Simulation summary

Q: What does WC give for the (110) facet of CNNbTi (P4/mmm, no. 123) (4.4 Å thick film) (remark: doubtful: it includes the strain energy of another functional's geometry)?
A: The specific surface energy is 1.77 J/m2.

Task: estimate the r2SCAN result for a two-dimensional (2D) nanosheet of S2Se4Sn3 (Cm, no. 8) (1 ML) (remark: doubtful: it includes the strain energy of another functional's geometry).
Answer: formation enthalpy -0.44 eV per atom

Task: estimate the PBEsol result for a substitutional O impurity at the N site (O_N) (site 4 of 4) in alpha-N4Si3 (on 1 of 16 sublattice sites).
Answer: calculated largest gap near E_F 4.266 eV and calculated occupied-unoccupied gap 0.000 eV
In the lab, undoped N4Si3 (P31c) shows an optical gap of 5.6 eV (powder, diffuse reflectance edge).

Task: estimate the SevenNet-0 (machine-learned potential) result for chalcopyrite BeN2Si.
Answer: formation enthalpy -1.27 eV per atom

Task: estimate the LDA result for the (11-20) facet of CuZn (R-3m, no. 166) (7.8 Å thick film).
Answer: density of states N(E) averaged over approximately E_F ± 0.2 eV 0.283 states/eV per atom

Q: What does PBEsol give for the (110) facet of rutile O2Sn (P42/mnm, no. 136) (13.5 Å thick film)?
A: The electron affinity (EA) is 6.70 eV.
In the lab, O2Sn (rutile, P42/mnm) shows an electron affinity of 4.5 eV (approximate, from conduction band minimum versus vacuum).

Q: What does PBE give for SnSi5 (I-4m2)?
A: The calculated direct band gap is 0.294 eV.

Q: What does PET-MAD-S 1.6+D3(BJ) (machine-learned potential) give for ordered BiSbSe1.5Te0.5S (Pm, no. 6)?
A: The average volume per atom is 28.0 Å^3/atom.

Q: What does LDA give for C2K2Pt (P-3m1, no. 164)?
A: The calculated direct band gap is 1.020 eV.

Task: estimate the PBEsol result for the (010) facet of O2Si (Cc, no. 9) (4.4 Å thick film).
Answer: specific surface energy 0.57 J/m2
Experiment gives O2Si (phase not stated) a mean surface energy of 0.3 J/m².

Task: estimate the HSE06 result for a neutral As-on-In antisite in InAl2P2As (Imm2) (30-atom cell).
Answer: calculated largest gap near E_F 0.880 eV and calculated occupied-unoccupied gap 0.880 eV

Task: estimate the PBE result for the (100) facet of FeNi3 (I4/mmm, no. 139) (5.3 Å thick film).
Answer: specific surface energy 2.31 J/m2